Computed values

[r2SCAN+rVV10] BiLaO3 in R3c, at 5 GPa: volume = 15.5 Å³ per atom
[r²SCAN] YHF in F-43m, at 4 GPa: volume = 12.6 Å³ per atom
[GFN1-xTB (tight binding)] wurtzite GaN in P63mc, +2.4% biaxial strain in the (11-20) plane: volume = 13.4 Å³ per atom; vs experiment: unstrained GaN (P63mc): volume = 11.52 Å³/atom (diffraction)
[PBE+U] Cr3CoS4Br4, sheet, +2.4% uniaxial strain along a shortest lattice vector, other dimensions held: magnetic moment = 0.92 μB per atom
[SevenNet-0 (machine-learned potential)] B2 AlCo in Pm-3m, at 10 GPa: volume = 11.1 Å³ per atom
[PBE] BeO in P42/mnm, -1% biaxial strain in the (001) plane: static dielectric constant = 7.0; vs experiment: unstrained BeO (P63mc): static permittivity = 7 (ceramic, at 10 MHz)
[PBEsol] Al2Mo in I4/mmm (remark: doubtful: the cell is unstable against strain in DFT): elastic constant C11 = 119.4 GPa, elastic constant C12 = 208.9 GPa, elastic constant C13 = 113.0 GPa, elastic constant C33 = 216.8 GPa, elastic constant C44 = 83.29 GPa
[SCAN] γ-TiCu in P4/nmm, at 8 GPa: volume = 13.3 Å³ per atom; vs experiment: TiCu (P4/nmm) at ambient pressure: volume = 14.22 Å³/atom (diffraction)
[MACE-MPA-0 (machine-learned potential)] CrP2V in Imm2: shear modulus (Hill average) = 103.3 GPa, Young's modulus (Hill average) = 256.1 GPa, Poisson's ratio (Hill average) = 0.239, longitudinal speed of sound in a polycrystal = 7.488 km/s, transverse speed of sound in a polycrystal = 4.384 km/s, elastic Debye temperature = 619.8 K
[HSEsol] ClScTe, isolated sheet, biaxial strain ε_∥ = +2% (remark: doubtful): electron affinity = 3.28 eV
[PBE] CoO6Sr2W in Fm-3m: magnetic moment = 0.30 μB per atom
[PBEsol] Mg3Zn5O8 in P3m1: volume = 11.9 Å³ per atom
[rev-vdW-DF2] ordered GeS0.5Se0.5 in Pmn2_1: lattice constant a = 3.787 Å, lattice constant b = 10.82 Å, lattice constant c = 4.357 Å, density = 4.769 g/cm³, mean distance to the nearest neighbour = 2.514 Å, shortest distance from S to its first shell of neighbours = 2.444 Å
[PBE] ClPW4 in P4mm: density of states within about 0.2 eV of the Fermi level = 0.683 states/eV per atom
[r²SCAN] CdPbS2 in I4/mcm: lattice constant a = 7.279 Å, lattice constant c = 6.870 Å, density = 7.002 g/cm³, mean distance to the nearest neighbour = 2.729 Å, shortest distance from S to its first shell of neighbours = 2.585 Å, longest distance from S to its first shell of neighbours = 2.585 Å
[PBEsol] perovskite-type NbO3Rb in Amm2, -3% equibiaxial strain in (001) (remark: without LO-TO splitting): highest zone-center phonon = 634 cm⁻¹
[LDA] Au3InSb in P2/m: formation energy = 0.00 eV per atom
[mBJ] SnGeSTe in Cm, -2% uniaxial strain along [010]: calculated smallest direct gap = 0.700 eV
[PW91] AgCs2I6In in P4/mmm (remark: doubtful: it includes the strain energy of another functional's geometry): formation energy = -1.10 eV per atom
[rev-vdW-DF2] h-BN in P6_3/mmc, +1% equibiaxial strain in (0001): electron effective mass = 0.52 electron masses
[PET-OMat-S (machine-learned potential)] ordered AsSbSe0.5S1.5Te, isolated sheet: lowest optical phonon at the zone centre (negative if imaginary) = -46.55 cm⁻¹
[CHGNet 0.3.0 (machine-learned potential)] Ag3Li3Sn2 in R3m, +1% strain applied along the [1-100] axis: volume = 18.2 Å³ per atom
[r²SCAN] K2NbO6Sb in Fm-3m: formation energy = -2.26 eV per atom
[MACE-MPA-0 (machine-learned potential)] InLa2 in P6_3/mmc, +3% equibiaxial strain in (0001): energy relative to the unstrained cell = 14.30 meV/atom, mean in-plane stress, positive in tension = 2.180 GPa
[MACE-MPA-0 (machine-learned potential)] Ga2LuO6Y in Imm2 (remark: without LO-TO splitting): highest zone-center phonon = 672 cm⁻¹
[GFN1-xTB (tight binding)] S2W in P6_3/mmc: volume = 17.1 Å³ per atom; vs experiment: volume = 17.68 Å³/atom (diffraction)
[PBE] S4Se3Zn7 in R3m, R3m-ordered, unlike-pair fraction 29% (remark: doubtful: it includes the strain energy of another functional's geometry): energy relative to the R3m order with 14% unlike pairs = -0.499 meV/atom
[PBE] Zr4AlN3 in P63/mmc: density = 6.297 g/cm³, mean distance to the nearest neighbour = 2.368 Å, lattice constant a = 3.247 Å, lattice constant c = 25.06 Å, mean distance from the Zr site to its first shell of neighbours = 2.288 Å
[PBEsol] Ge3Ni3PtSi in Pm, -3% equibiaxial strain in (001): longest distance from Si to its first shell of neighbours = 2.430 Å, strain normal to the (001) plane = 3.503 %
[PET-OMat-S (machine-learned potential)] CdS in P6_3/mmc: volume = 21.2 Å³ per atom; vs experiment: CdS (F-43m): volume = 24.81 Å³/atom (diffraction)
[mBJ] MgO3Zn2 in Cmc2_1: calculated smallest direct gap = 3.162 eV; vs experiment: MgO3Zn2 (alloy, P63mc): band gap = 3.99 eV (film, optical transmission)
[PBEsol] KO6RuSn2 in P4/mmm: density = 6.057 g/cm³, mean distance to the nearest neighbour = 2.164 Å, lattice constant a = 4.015 Å, lattice constant c = 8.055 Å, mean distance from the Ru site to its 12 nearest neighbours = 2.691 Å